Simulation summary

PBEsol run on Bi2LiCsO6 [R32] finished: atomic volume = 14.6 Å³/atom
PBE run on Nb5ZrN6 [Cmmm] finished: atomic volume = 11.0 Å³/atom
CHGNet 0.3.0 (machine-learned potential) run on LuGaAl2O6 [R3], +1.2% biaxial strain in the (10-10) plane finished: atomic volume = 10.3 Å³/atom
PET-MAD-S 1.6 (machine-learned potential) run on TiAg2BaSe4 [I222], (010)-plane biaxial strain: -3% finished: atomic volume = 26.5 Å³/atom
MACE-MPA-0 (machine-learned potential) run on Hf4Pt3NiGe4 [R3m] finished: atomic volume = 18.9 Å³/atom
PBE run on MoTiSe4 [Imma] finished: atomic volume = 21.6 Å³/atom
MACE-MPA-0 (machine-learned potential) run on ZrBaGe2 [Pmn21], +2% [010] uniaxial strain finished: atomic volume = 25.0 Å³/atom
PBE run on MnTbB3 [Cmcm] finished: atomic volume = 11.2 Å³/atom
r2SCAN run on Hg2Cd4S3Se3 [P3m1] finished: atomic volume = 27.4 Å³/atom
MACE-MPA-0 (machine-learned potential) run on PbAl2HfO6 [Imm2], -1% biaxial strain in the (010) plane finished: atomic volume = 10.9 Å³/atom
MACE-MPA-0 (machine-learned potential) run on InPS4 [I-4], (100)-plane biaxial strain: -0.75% finished: atomic volume = 25.2 Å³/atom; vs experimental value: unstrained InPS4 (I-4): volume 23.87 Å³/atom (diffraction)
r2SCAN run on BiCsO2 [C2/c] finished: atomic volume = 24.6 Å³/atom
AM05 run on zinc silicon nitride (ZnSiN2) [P3m1], (0001)-plane biaxial strain: +1.2% finished: atomic volume = 10.7 Å³/atom
LDA run on GaTi6BSb [P-6], at 4 gigapascals finished: atomic volume = 14.8 Å³/atom
LDA run on ZnPbSe2 [P-6m2], at 0.5 gigapascals finished: atomic volume = 28.3 Å³/atom
r2SCAN+rVV10 run on HfS2 [P63/mmc] finished: atomic volume = 22.2 Å³/atom
LDA run on cubic barium zirconate [Pm-3m], +1.6% [111] uniaxial strain finished: atomic volume = 14.5 Å³/atom; vs experimental value: unstrained BaZrO3 (Pm-3m): volume 14.73 Å³/atom (diffraction)
PBE run on Co13Ca3B2 [P6/mmm] finished: atomic volume = 13.0 Å³/atom
rVV10 run on SnO [Pmn21], -3% biaxial strain in the (010) plane finished: atomic volume = 18.7 Å³/atom; vs experimental value: unstrained SnO (P4/nmm): volume 17.48 Å³/atom (diffraction)
MACE-MPA-0 (machine-learned potential) run on lithium thiophosphate (Li3PS4) [I-42m], (110)-plane biaxial strain: -0.75% finished: atomic volume = 19.6 Å³/atom
SevenNet-0 (machine-learned potential) run on Ni3PtGe2Si2 [Pm], +0.5% [010] uniaxial strain finished: atomic volume = 13.7 Å³/atom
AM05 run on V2Si3Ge [Amm2] finished: atomic volume = 12.9 Å³/atom
r2SCAN run on AgAlTe2 [P-421m] finished: atomic volume = 26.0 Å³/atom; vs experimental value: AgAlTe2 (I-42d): volume 29.31 Å³/atom (diffraction)
GFN1-xTB (tight binding) run on Al2PAs [P3m1], -2.4% [0001] uniaxial strain finished: atomic volume = 21.2 Å³/atom
PBE+D3(BJ) run on AgLi2HF2 [P-3m1], (0001)-plane biaxial strain: -1.5% finished: atomic volume = 9.8 Å³/atom
PET-OMat-S (machine-learned potential) run on PbBaO2S [P4/mmm] finished: atomic volume = 20.7 Å³/atom
PBE+U run on gadolinium ruthenate (Gd2Ru2O7) [I41/amd] finished: atomic volume = 12.4 Å³/atom
PBE+U run on BaV3O8 [P21/m] finished: atomic volume = 14.2 Å³/atom
PBEsol run on Ba2BiTaS6 [Fm-3m], at 2 GPa finished: atomic volume = 25.3 Å³/atom
r2SCAN run on Ga2CuAuO4 [P-6m2], at 3 gigapascals finished: atomic volume = 11.3 Å³/atom
PBEsol+U run on MgBe3O4 [I-42m] finished: atomic volume = 8.0 Å³/atom
PBE run on CdZnTe2 [P3m1] finished: atomic volume = 33.1 Å³/atom